According to r²SCAN, Cd2ZnTe3 (space group Pm) has a volume per atom of 32.9 Å^3/atom.
At the PBE level, cubic Ta1 W1 (space group No. 221) shows a ΔE<sub>f</sub> of -0.09 eV/atom.
According to RPBE, Sc4AlN5 (space group Immm) (remark: doubtful: the gap is so narrow that the bands may be inverted) has an average electron effective mass of 0.27 m_0.
According to r²SCAN, Ba2ZrTiO6 (space group Pmm2) has an a-axis length of 4.115 Å, a unit cell dimension b of 8.133 Å and a cell parameter along the c axis of 4.181 Å.
According to PET-MAD-S 1.6 (machine-learned potential), the (001) face of orthorhombic Ag1 Au2 Sn1 (space group No. 63) (7.4 Å film) has a specific surface energy of 0.58 J/m2.
According to PBEsol, LuInScAlO6 (space group R3) has a Debye temperature from elastic constants of 499.6 K.
According to MACE-MPA-0 (machine-learned potential), the (11-20) surface of WC-type NbN (space group P-6m2) (10.4 Å film) has a specific surface energy of 2.39 J/m2.
According to rev-vdW-DF2, H5As3O10 (space group P-1) has an average electron effective mass of 0.53 m_0.
According to r²SCAN, a sheet of TaNbW2S8 has an electron work function of 6.02 eV.
At the HSE06 level, alpha-CdSO4 (space group Pmn21) shows a calculated largest eigenvalue gap in the neighborhood of the Fermi level of 5.309 eV and a calculated E<sub>LUMO</sub> − E<sub>HOMO</sub> of 5.309 eV.
At the AM05 level, neutral Va<sub>Ca</sub> in monoclinic Ca1 Mg1 O4 (space group No. 14) (24-atom cell) shows a cell spin magnetic moment of 1.916 Bohr magnetons and a largest single-site spin moment (m<sub>max</sub>) of 0.242 Bohr magnetons.
According to MACE-MPA-0 (machine-learned potential), Sn substituting for P (next to 3 Al and 1 In) in CuPt-ordered InAlP2 (space group R3m) (1 in 14) has a substitutional energy of 1.26 eV.
At the PBEsol level, the (110) surface of Li9Al4 (space group P-1) (13.0 Å film) shows a near-Fermi-level density of states (DOS, window half-width ≈ 0.2 eV) of 0.410 states/eV per atom.
According to PBE+D3(BJ), a sheet of VPt3Se8 (space group P-3m1) (1 layer) has a ⟨d<sub>NN</sub>⟩ of 2.515 Å, a thickness d from the bottommost to the topmost atom of 2.823 Å and an a-axis length of 7.262 Å.
According to MACE-MPA-0 (machine-learned potential), cubic V3 Zr1 (space group No. 225) has a ΔE<sub>f</sub> of 0.21 eV/atom.
According to MACE-MPA-0 (machine-learned potential), Ga<sub>Pb</sub> in monoclinic O3 Pb1 Ti1 (space group No. 6) (1 in 6) has a substitutional energy of 0.37 eV.
According to PBE, the (010) surface of GeSi2N4 (space group P21/m) (5.9 Å film) has a CBM depth below vacuum of 4.33 eV.
At the PBE level, the (010) face of pyrite-type PdSe<sub>2</sub> (9.4 Å film) shows a specific surface energy of 0.20 J/m2.
According to PBEsol, the (11-20) face of CuPt-ordered In<sub>0.5</sub>Ga<sub>0.5</sub>P (4.1 Å film) has a calculated lowest direct band-gap energy E<sub>dir</sub> of 2.083 eV. In the lab, bulk In0.5Ga0.5P (R3m) shows a band gap of 1.8 eV (spontaneously ordered sample, approximate value).
According to HSE06@PBE, a (11-20) film of Cd2 Cl1 P1 (about 9 Å thick (on the ordered crystal's own axes)) has a calculated energy gap of 1.67 eV.
According to PBEsol, the (11-20) face of trigonal ordered Mg<sub>0.5</sub>Zn<sub>0.5</sub>O (space group No. 156) (9.8 Å film) has a specific surface energy of 1.25 J/m2.
At the PBEsol level, the (001) face of orthorhombic WP (6.2 Å film) shows a near-Fermi-level density of states (DOS, window half-width ≈ 0.2 eV) of 0.780 states/eV per atom.
At the PBE level, Ga2Al3P3As2 (space group R3m) shows a volume per atom of 21.9 Å^3/atom.
According to PBE+D3(BJ), a sheet of Ga2TeSe (space group P3m1) (1 layer) has a cleaving energy of 0.31 J/m2.
According to GLLB-SC, trigonal As2 Sr1 Zn2 (space group No. 164) has a calculated energy gap of 0.47 eV.
At the PBE+D3(BJ) level, a sheet of triclinic As1 O5 V1 (space group No. 2) (2 layers) shows a cleaving energy of 0.18 J/m2.
At the PET-OMAD-S (machine-learned potential) level, neutral Ti<sub>Zr</sub> in orthorhombic ordered Zr<sub>0.5</sub>Ti<sub>0.5</sub>Si (space group No. 31) (32-atom cell, from the pure elements) shows a formation energy of 0.49 eV.
According to PBE, orthorhombic Ge1 O8 Si2 Sn1 (space group No. 47) has a volume per atom of 9.7 Å^3/atom.
According to PBEsol+D3, rutile SnO2 (space group P42/mnm) has a calculated energy gap of 0.66 eV. When it is measured, the band gap is 3.8 eV (rutile, powder, UV-vis-NIR diffuse reflectance).
According to r²SCAN, the (001) face of tetragonal Cs1 O4 Se1 (space group No. 141) (10.9 Å film) has an electron work function of 7.74 eV.
At the LDA level, neutral Va<sub>Ru</sub> (site 1 of 2) in rhombohedral C1 Ge3 Ru4 (space group No. 146) (32-atom cell, from the pure elements) (remark: doubtful: it includes the strain energy of another functional's geometry) shows a formation energy of 1.34 eV.
According to PBE, the (010) face of orthorhombic C5 Hf1 Ta2 V2 (space group No. 71) (6.6 Å film) (remark: doubtful: it includes the strain energy of another functional's geometry) has a specific surface energy of 1.37 J/m2.